Calculated properties

monoclinic Hf3Ti5Si8 in Pm, substitutional Al impurity at the Si site (site 8 of 8), x_Al = 12.5%
functional: TPSS
electronic density of states near the Fermi level (within about 0.4 eV): 0.388 states/eV per atom

beta-TaNO in P21/c, (010) surface, 7.6 Å film
functional: PET-OMAD-S (machine-learned potential)
surface energy γ: 3.16 J/m²

Janus SnSSe, 2D slab, 2L
functional: PBE+D3(BJ)
avg. NN distance r_NN: 2.639 angstrom
thickness t measured between outermost atomic centres: 8.996 angstrom
average layer-to-layer distance: 5.919 angstrom

tetragonal YScInN3 in I4mm, (110) surface, 4.7 Å thick layer
functional: PBEsol
surface energy γ: 0.99 J/m²

β-Zn2V2O7, (110) surface, 5.0 Å thick layer
functional: PBEsol
avg. NN distance r_NN: 1.767 angstrom
distance between the top and bottom atomic planes of the slab: 4.149 angstrom
separation of the closest pair of atoms: 1.711 angstrom

orthorhombic CoNi2Si6 in Immm, (001) surface, 17.1 Å thick layer
functional: PBE
surface energy γ: 1.29 J/m²

zinc-blende CdTe, (110) surface, 11.7 Å thick layer
functional: revPBE
remark: doubtful: it includes the strain energy of another functional's geometry
surface energy γ: 0.14 J/m²

beta-ZrNCl, 2D slab, layer number N = 1
functional: PET-OMAD-S+D3(BJ) (machine-learned potential)
cleavage energy: 0.45 J/m²

tetragonal HfZrO4 in P-421m, neutral antisite Hf on the Zr sublattice, 24 atoms per supercell
functional: PBEsol
mean radial displacement of the defect's first coordination shell (positive outward): -0.010 angstrom
max. displacement of host atoms: 0.013 angstrom

Ge2SbGaTe5 in P3m1
functional: PBEsol
remark: doubtful: it includes the strain energy of another functional's geometry
formation energy per atom: -0.11 eV atom⁻¹

MnP-type MoAs in Pnma, (001) surface, 12.8 Å film
functional: PBEsol
electronic density of states near the Fermi level (within about 0.2 eV): 0.752 states/eV per atom

antifluorite Li2Te in Fm-3m, (111) surface, 11.3 Å thick layer
functional: PBEsol
electron affinity (EA): 1.82 eV

zircon-type ScAsO4 in I41/amd
functional: PBEsol
Γ-point frequency of the computational cell's topmost phonon branch: 884.2 cm⁻¹

monoclinic Mg4Se3Te in Cm, (010) surface, 4.3 Å thick layer
functional: LDA
electron affinity (EA): 3.32 eV

monoclinic Ga3AlP2As2 in Cm, (010) surface, 5.9 Å thick layer
functional: PBEsol
ionization potential (IP): 5.27 eV

MgZnO2 in R-3m, (11-20) surface, 4.5 Å film
functional: PBE
remark: doubtful: it includes the strain energy of another functional's geometry
surface energy γ: 1.88 J/m²

Ge2TeSe in Pm
functional: LDA
K_0: 47 GPa
observed: Ge2TeSe (alloy, R3m): bulk modulus 43 GPa (synchrotron powder XRD in a diamond anvil cell)

Zr2Ti2NbN5 in C2/m, (100) surface, 18.2 Å film
functional: PBE
E_vac − E_F: 4.11 eV

CdHg3I2Br6 in Pmm2
functional: MACE-MPA-0+D3(BJ) (machine-learned potential)
Γ-point frequency of the computational cell's topmost phonon branch: 175.3 cm⁻¹
E_mix (ref. CdHg3I8 and CdHg3Br8, both Pmm2): -4.138 meV/atom

orthorhombic As, 2D slab, 2L
functional: rev-vdW-DF2
ionization potential (IP): 4.44 eV

monoclinic TaSbNbVO10 in Pm
functional: PBEsol
formation energy per atom: -2.18 eV atom⁻¹

trigonal GaAlAsSb in P3m1, neutral antisite As on the Sb sublattice, biaxially strained by -2% in the (0001) plane (ordered-cell indices), supercell of 36 atoms
functional: LDA
mean radial displacement of the defect's first coordination shell (positive outward): -0.134 angstrom
max. displacement of host atoms: 0.171 angstrom

Hf2CN in P4/mmm
functional: AM05
average volume per atom: 11.7 A^3/atom

3R-MoSSe in R3m, 2D slab, 4L
functional: rev-vdW-DF2
remark: doubtful
ionization potential (IP): 3.89 eV